First-principles data

Calculations on intermetallic YMg₅Ag (space group Cmcm) with r²SCAN yield a formation energy of -0.1 eV atom⁻¹.
Calculations on Sr2CrO5 (space group C2/m) with r2SCAN + SOC yield an energy separation of the spin-split valence bands of 0.00 meV, a spin-splitting parameter α of the valence band of 0.00 eV Å, a conduction-band spin splitting Δ_c of 0.00 meV and a spin-splitting parameter α of the conduction band of 0.00 eV Å.
With r2SCAN+rVV10, we obtain for C₂₄H₂₆N₂O₁₈ (space group P1̄) a cell volume per atom of 9 Å³ per atom.
Calculations on intermetallic Ca₂Ag₃ (space group Cmce) with r²SCAN yield an interband ε_2 at 3 eV of 2.2 and an interband ε_2 at 5 eV of 3.8.
Calculations on the barium yttrium telluride Ba₃YTe₄ (space group Cmmm) with r2SCAN+rVV10 yield a density of states at the Fermi level with spin-orbit coupling of 0.31 per eV per atom.
With r2SCAN+rVV10, we obtain for Cs2TlAg2Br7 (space group I4/mmm) an interband ε_2 at 0.5 eV of 6.7, an interband ε_2 at 0.75 eV of 5.1, an interband ε_2 at 1 eV of 6.1, an interband ε_2 at 1.25 eV of 6.1, an interband ε_2 at 1.5 eV of 3.5 and an interband ε_2 at 2 eV of 0.84.
With r2SCAN+U shifted to the HSE06 gap, we obtain for Sr2Cr(CO3)F5 (space group P21/c) a direct absorption onset at α = 1 μm⁻¹ of 5.91 eV, a calculated blueshift of the absorption onset from the bandgap of 0.08 eV, a direct absorption onset at α = 10 μm⁻¹ of 6.48 eV, a direct-transition absorption coefficient α(589 nm) of 0.00 per μm and a maximum theoretical PV efficiency for a 0.5-micrometer-thick absorber (direct absorption only) of 0.0 %.
With r²SCAN, we obtain for the barium nickel copper silicide BaNiCuSi (space group P6̄m2) an unscreened Drude plasma energy of 4.69 eV, a minimum unscreened plasma energy over polarizations of 1.64 eV, a lowest plasmon frequency of 11.09 eV, a plasmonic quality factor −ε_1/ε_2 at 633 nm of 0.28, a fraction of incident sunlight absorbed by an opaque specimen of 44 % and a visible light transmittance of a 10 nm film of 44 %.
Calculations on MgPd2As (space group Pnma) with r²SCAN yield a calculated band-gap energy of 0.0 eV.
Calculations on the lithium samarium zirconium selenide Li₃Sm₃ZrSe₈ (space group R3̄m) with r2SCAN+rVV10 yield a m_e* (DOS) of 0.57 m₀, a conduction-band effective DOS at 300 K of 1.1e+19 cm⁻³, a spacing of the two lowest CBs of 0.12 eV, a valence-band hole effective mass of 0.78 m₀, a density-of-states mass m_d* for holes of 2.0 m₀ and a N_V (300 K) of 7.3e+19 cm⁻³.
With r²SCAN, we obtain for the magnesium palladium arsenide MgPd₅As₂ (space group C2/m) a mean net atomic charge of Mg from Bader analysis of 1.62 e, a mean net atomic charge of Pd from Bader analysis of -0.30 e and a mean net atomic charge of As from Bader analysis of -0.05 e.
With r²SCAN, we obtain for the magnesium aluminum titanium sulfide Mg₂AlTi₃S₈ (space group R3̄m) a density of states at the Fermi level of 0.22 per eV per atom.
With r²SCAN, we obtain for intermetallic Ca₂Mg₅Ag₄ (space group Fmmm) an interband ε_2 at 0.5 eV of 97, an interband ε_2 at 0.75 eV of 48, an interband ε_2 at 1 eV of 29, an interband ε_2 at 1.25 eV of 23, an interband ε_2 at 1.5 eV of 17 and an interband ε_2 at 2 eV of 8.8.
With r²SCAN, we obtain for the strontium ruthenium germanide SrRuGe₃ (space group I4mm) an interband ε_2 at 0.5 eV of 61, an interband ε_2 at 0.75 eV of 43, an interband ε_2 at 1 eV of 28, an interband ε_2 at 1.25 eV of 35, an interband ε_2 at 1.5 eV of 37 and an interband ε_2 at 2 eV of 16.
With r2SCAN+rVV10, we obtain for the calcium silver antimonide CaAgSb (space group P6₃mc) a hole effective mass in the ab plane of 0.28 m₀ and a hole effective mass along [001] of 0.34 m₀. Measurements on CaAgSb (Pnma) find a hole mass of 0.5 m_e (polycrystal, 323 K, Seebeck and Hall data).
Calculations on Zr₄GeC₂Sb (space group P6̄m2) with r²SCAN yield a C_abs/V of a small sphere in water (400–700 nm) of 15 μm²/μm³ and a C_abs/V of a small sphere in water (700–1350 nm) of 6.1 μm²/μm³.
Calculations on Y₈PtSe₃S₄ (space group R3̄m) with HSE06 yield a calculated band-gap energy of 0.0 eV.
Calculations on intermetallic YAl (space group Pm3̄m) with r²SCAN yield a B_0 of 66 GPa.
With r2SCAN+rVV10, we obtain for CsSiHTeSe (space group Cm) a formation energy of -0.6 eV atom⁻¹.
With r²SCAN, we obtain for the yttrium rhodium boride YRh₃B₂ (space group P6/mmm) an elastic shear modulus of 113 GPa, an elastic modulus of 291 GPa, a Poisson's coefficient ν of 0.28, a theoretical density of 8.87 g cm⁻³, a bulk modulus B of 225 GPa and an elastic anisotropy index Aᵁ of 0.27.
With r2SCAN + SOC, we obtain for LiCa2ScTe4 (space group P2/m) an energy separation of the spin-split valence bands of 0.00 meV, a spin-splitting parameter α of the valence band of 0.00 eV Å, a conduction-band spin splitting Δ_c of 0.00 meV and a spin-splitting parameter α of the conduction band of 0.00 eV Å.
With r²SCAN, we obtain for intermetallic NbFeRuPt (space group Pmmm) an elastic stiffness C11 of 378 GPa, an elastic stiffness C12 of 208 GPa, an elastic stiffness C13 of 176 GPa, an elastic stiffness C22 of 320 GPa, an elastic stiffness C23 of 176 GPa and an elastic stiffness C33 of 328 GPa.
Calculations on Ba5Ge2N6 (space group C2/c) with r²SCAN yield a calculated band-gap energy of 1.6 eV.
Calculations on Ca5Si2N6 (space group C2/c) with r²SCAN yield a bulk modulus divided by modulus of rigidity of 2.01, a longitudinal speed of sound of 7.55 km/s, a transverse acoustic velocity of 4.13 km/s, an average sound velocity of 4.61 km/s, a Θ_D of 567 K and a κ_L,min of 1.5 W/(m·K).